DFT-PBEsol gives orthorhombic VB (vanadium monoboride) (#63) (on the lattice of TaB) a calculated bandgap energy of 0.00 eV. As measured, unstrained VB (Cmcm) has a band gap of 0 eV (metallic, no gap).
PBEsol+D3(BJ) predicts that wurtzite carborundum (+2% biaxial strain in the (0001) plane) has a calculated bandgap energy of 2.20 eV. Experimentally, unstrained SiC (2H, P63mc) has a band gap of 3.3 eV.
DFT-HSE06 predicts that hexagonal BaAuSb (#194) has a calculated bandgap energy of 0.00 eV.
DFT-HSE06 predicts that cubic VFeSb (at 4 GPa) has a calculated bandgap energy of 1.38 eV.
DFT-PBEsol predicts that orthorhombic NbPt2 (#71) has a calculated bandgap energy of 0.00 eV.
DFT-PBEsol gives cubic BeF2 (beryllium difluoride) (#225) a calculated bandgap energy of 6.28 eV.
DFT-PBEsol predicts that zincblende beryllium selenide (#216) has a calculated bandgap energy of 2.47 eV. When BeSe (F-43m) is measured, the band gap is 4.0 eV.
LAK gives rock-salt ScN (Fm-3m) (-1.2% biaxial strain in the (001) plane) a calculated bandgap energy of 0.49 eV. In experiments on unstrained ScN (rock salt, Fm-3m), the band gap is 1.2 eV (ARPES).
TASK gives hexagonal AlB3N4 (#186) a calculated bandgap energy of 6.24 eV.
B3LYP gives tetragonal ScAlN2 (#123) (+3.6% uniaxial strain along [110]) a calculated bandgap energy of 2.31 eV.
GW (G0W0@PBE) predicts that rocksalt caesium fluoride has a calculated bandgap energy of 8.21 eV. In experiments on it, the band gap is 9.8 eV (single crystal, direct).
DFT-PBEsol gives NaCl-type barium monoselenide (-2% uniaxial strain along [111]) a calculated bandgap energy of 1.71 eV. Measurements on unstrained BaSe (Fm-3m) find a band gap of 3.58 eV.